Task: estimate the r2SCAN result for LuScPd4SnGe (P4/mmm, No. 123).
Answer: density 10.07 g/cm³, cohesive energy of the solid 4.82 eV/atom and DOS at the Fermi level 0.402 per eV per atom

Task: estimate the r2SCAN, from the optical spectrum result for CaDyTe2 (P4/mmm, No. 123).
Answer: intraband plasma energy ħω_p 4.31 eV

Task: estimate the r2SCAN result for the (110) face of MgCo (Fd-3m, No. 227).
Answer: specific surface energy 1.40 J/m2

Task: estimate the r2SCAN+rVV10 result for Zn4Ga2Te5 (I41/amd, No. 141).
Answer: modulus of rigidity 26 GPa and modulus of elasticity in tension 66 GPa

Task: estimate the r2SCAN result for InPSe2S2 (P-4).
Answer: ion-clamped dielectric constant (r²SCAN) 5.98

Q: What does HSE06 give for BaBi2O4 (C2/m)?
A: The calculated band gap is 3.72 eV.

Q: What does r2SCAN+rVV10 give for Ra6Pt2TlBi (Pmn21)?
A: The bulk modulus B_0 is 23 GPa.

In experiments on Sr(NH2)2 (anatase type, I41/amd), the density is 2.45 g/cm³ (pycnometry).
Q: What does r2SCAN+rVV10 give for Sr(NH2)2 (P21/c)?
A: The density is 2.52 g/cm³, the formation energy with respect to competing phases is -91 meV per atom and the cohesive energy of the solid is 3.66 eV/atom.

Q: What does r2SCAN give for the (01-12) face of YBi2AlO6 (R3, No. 146)?
A: The specific surface energy is 0.66 J/m2.

Task: estimate the r2SCAN+rVV10 result for TlNbSe3 (Cmc21, No. 36).
Answer: lattice thermal conductivity along the a axis at 300 K from the Boltzmann transport equation with r2SCAN 2.43 W/m·K, lattice thermal conductivity along the b axis at 300 K (BTE, r2SCAN) 0.39 W/m·K, c-axis phonon thermal conductivity κ_ph at T = 300 K (Boltzmann transport equation, r²SCAN meta-GGA) 0.66 W/m·K, phonon mean-free-path at a normalised accumulated thermal conductivity of 0.5 at 300 K (Peierls–Boltzmann equation, r²SCAN) 3.8 nm, direction-averaged phonon thermal conductivity of the isotopically pure crystal at 300 K from the Boltzmann transport equation with r2SCAN 1.18 W/m·K and proportion of heat-carrying phonon scattering due to four-phonon interactions in an r2SCAN BTE calculation at 300 K 16.0 %

Q: What does r2SCAN+rVV10 give for KAu11Ga20 (P4/mmm, No. 123)?
A: The total magnetic moment per atom is 0.00 μB per atom.

Q: What does r2SCAN give for the (131) face of BaPd3Sb4 (Cmcm, No. 63)?
A: The work function is 4.16 eV.

Task: estimate the G0W0@r2SCAN result for MgZn4Te5 (P3m1, No. 156).
Answer: hole complexity factor (G0W0) 0.8, single-shot GW effective mass of holes in the lightest direction 0.39 m_0, G₀W₀ quasiparticle hole mass in the direction of largest mass 34.66 m_0, assured Fermi surface complexity factor for holes from G0W0 0.8 and assured DOS mass m_d* for holes from G₀W₀ 0.50 m_0

Q: What does r2SCAN give for scandium nickel borocarbide (P4/mmm, No. 123)?
A: The total magnetic moment per atom is 0.00 μB per atom.

Task: estimate the r2SCAN+rVV10 result for K2NaAgAl4S8 (P21/c, No. 14).
Answer: modulus of rigidity 19 GPa and modulus of elasticity in tension 49 GPa

Task: estimate the HSE06 result for ZnBe2Te3 (P63mc).
Answer: calculated lowest direct bandgap 3.15 eV

Q: What does r2SCAN give for the (111) surface of TiRuRhAl (F-43m)?
A: The specific surface energy is 3.18 J/m2.

Task: estimate the r2SCAN result for Ag4Cd4Ga3AlTe6Se6 (P1, No. 1).
Answer: formation enthalpy -0.53 eV/atom

Task: estimate the r2SCAN result for Ag2HgGeSeS3 (Cm, No. 8).
Answer: calculated lowest direct bandgap 0.43 eV

Q: What does r2SCAN give for LiAl3V2S8 (Imm2, No. 44)?
A: The density is 2.94 g/cm³, the formation energy with respect to competing phases is 35 meV per atom and the cohesive energy of the solid is 4.50 eV/atom.

Q: What does HSEsol give for Si7P8 (C2/m, No. 12)?
A: The volume per atom is 21.5 Å^3/atom.

Task: estimate the HSE06 result for Sr4La4Al7ReO24 (P-43m, No. 215).
Answer: HSE06 maximum zone-center phonon frequency without the non-analytical term correction 929 cm-1

Task: estimate the HSE06 result for Au2GaAlO4 (P-3m1, No. 164).
Answer: calculated lowest direct bandgap 2.68 eV and calculated electronic band gap E_g with SOC included 1.28 eV

Q: What does HSE06 with independent particles give for Cu2BeGe2Si3As8 (P-4, No. 81) (wavelength: 193)?
A: The α at 193 nm based on the HSE06 electronic structure is 168.44 per μm and the HSE06 high-frequency dielectric constant in the independent-particle approximation is 12.09.

Task: estimate the r2SCAN+U result for Co3(C2O4)(SeO3)2 (C2/m, No. 12).
Answer: formation enthalpy -1.20 eV/atom

Task: estimate the AMSET without the carriers' screening of phonons (r2SCAN's bands fitted to HSE06's, with spin-orbit coupling) result for kesterite copper zinc germanium sulfide (I-4, No. 82).
Answer: p-type carrier mobility at 600 K computed with AMSET 21 cm²/Vs, AMSET power factor S²σ at optimal hole doping at 600 K 29.5 μW/(cm K²), Seebeck coefficient calculated with AMSET at 600 K and a hole concentration of 10¹⁹ cm⁻³ 485 uV/K, figure of merit zT at 600 K and optimal hole doping, using an assumed value of κ_l 0.96, μ_h (AMSET, 600 K, second-best axis) 20 cm²/Vs and Fröhlich scattering rate for holes in the pristine material at 600 K 87.5 per ps

Q: What does r2SCAN give for Ag2CdSnO4 (C2/m, No. 12)?
A: The bulk modulus B_0 is 112 GPa.

Task: estimate the r2SCAN result for YFe3RhAs12 (R-3, No. 148).
Answer: density 7.23 g/cm³, formation energy with respect to competing phases 22 meV per atom and cohesive energy of the solid 3.79 eV/atom

Task: estimate the r2SCAN result for CaSc3O3N (Pm-3m).
Answer: volume per atom 11.6 Å^3/atom

As measured, MgS (Fm-3m) has a bulk modulus of 78.9 GPa (powder, high-pressure equation of state).
Task: estimate the r2SCAN+rVV10 result for wurtzite magnesium sulfide.
Answer: bulk modulus B_0 61 GPa

Task: estimate the ensemble Monte Carlo (on r2SCAN's valleys corrected by HSE06) result for MgZnO2 (P4/nmm, No. 129).
Answer: average electron transit velocity for the first 50 nm traveled in a 300 kV/cm field 1.76 10⁷ cm/s and drift velocity of electrons in an electric field of 300 kV/cm 1.81 10⁷ cm/s

Q: What does LDA give for CoTiTe (F-43m, No. 216)?
A: The formation enthalpy is -0.49 eV/atom.